First-principles data

- cubic lithium zinc antimonide: rVV10 volume 22.3 Å³ per atom
- ordered CdS0.2Se0.8 (space group I4/mmm): DFT-r2SCAN volume 22.5 Å³ per atom
- Zn2Cu2ZrSr (space group P-3m1): r2SCAN+SOC volume 19.8 Å³ per atom
- PdLiNaF6 (space group P312): mBEEF volume 12.3 Å³ per atom
- CaF2-type cobalt disilicide, biaxial ε∥ = +1%, (111) plane: SCAN+rVV10 volume 12.5 Å³ per atom [lab value: unstrained CoSi2 (Fm-3m): volume 12.87 Å³/atom (diffraction)]
- CuRh2Si (space group Fm-3m): r2SCAN-L volume 12.7 Å³ per atom
- Sn2Ge3S2Se3 (space group R3m), -2.25% uniaxial strain along [0001]: DFT (LDA) (remark: doubtful: it relaxed to a cell whose proportions differ from the given one's by over 8%) volume 21.9 Å³ per atom
- Zr3NbC2N2 (space group P-6m2): DFT-PBEsol volume 11.8 Å³ per atom